Calculated properties

r²SCAN+D3(BJ) run on C22F14 (space group P21/c), -1% (010) biaxial strain finished: V/N = 10.6 A^3/atom; vs experiment: unstrained C22F14 (P21/c): volume 11.07 Å³/atom (173 K, diffraction)
PET-OMAD-S (machine-learned potential) run on Lu5Sb3S (space group P63/mcm) finished: V/N = 23.0 A^3/atom